First-principles data

[HSE06] GeSc2SeTe3 (Imm2) (remark: doubtful): calculated largest gap near EF = 0.898 eV, calculated HOMO-LUMO energy gap ΔEHL = 0.898 eV
[GLLB-SC] Sb₂O₂BrI (P4mm, No. 99): calculated bandgap energy = 2.37 eV
[PBEsol] Cs2PtCl3I3 (R3m), (11-20) surface, 12.1 Å film: calculated bandgap energy = 1.11 eV
[PBE] InGaAsSb (R3m), (11-20) surface, 4.4 Å film: average nearest-neighbor distance = 2.549 angstrom, film thickness measured between the outermost atomic centers = 2.840 angstrom, shortest nearest-neighbor distance = 2.463 angstrom
[r²SCAN+rVV10] LaNi2B2C (I4/mmm): electronic density of states near the Fermi level (within about 0.2 eV) = 0.362 states/eV per atom
[PBE] Hg₂PBr (112̄0) surface (R3m, No. 160), film thickness 8.7 Å: average nearest-neighbor distance = 2.478 angstrom, film thickness measured between the outermost atomic centers = 7.308 angstrom, shortest nearest-neighbor distance = 2.395 angstrom
[r²SCAN+D3(BJ)] γ-GaSe (R3m, No. 160), freestanding sheet, 3 layers thick: me* = 0.15 m_0
[PBEsol] B1 InN (001) surface, film thickness 13.9 Å: surface energy σ = 0.93 J m-2
[PET-OMat-S (machine-learned potential)] ZrTi₂N₃ (001) surface (Immm, No. 71), film thickness 9.3 Å: surface energy σ = 2.75 J m-2
[PET-MAD-S 1.6 (machine-learned potential)] RbLaS₂ (R3̄m, No. 166): mean atomic volume = 30.7 Å³ per atom [experiment: volume = 30.54 Å³/atom (293 K, diffraction)]
[MACE-MPA-0 (machine-learned potential)] ordered Sc₀.₅Al₀.₅N (P3m1, No. 156): mean atomic volume = 12.4 Å³ per atom
[LDA] AlAs, (101̄0) surface slab, thickness ≈ 14 Å, Sb substituted for the outermost As: E_vac − E_CBM = 4.04 eV
[WC] rock-salt TiC (Fm3̄m, No. 225), neutral Ti vacancy, simulation box of 32 atoms: electronic density of states near the Fermi level (within about 0.4 eV) = 0.251 states/eV per atom
[PBE] In2PAs (R3m), (11-20) surface, 4.3 Å film: E_vac − E_CBM = 3.57 eV
[PBEsol] CoNiCu (010) surface (Imm2, No. 44), film thickness 3.6 Å: E_vac − EF = 4.59 eV
[r2SCAN] SnGe (R-3m), (11-20) surface, 8.6 Å film, hydrogen-capped: E_vac − E_CBM = 3.88 eV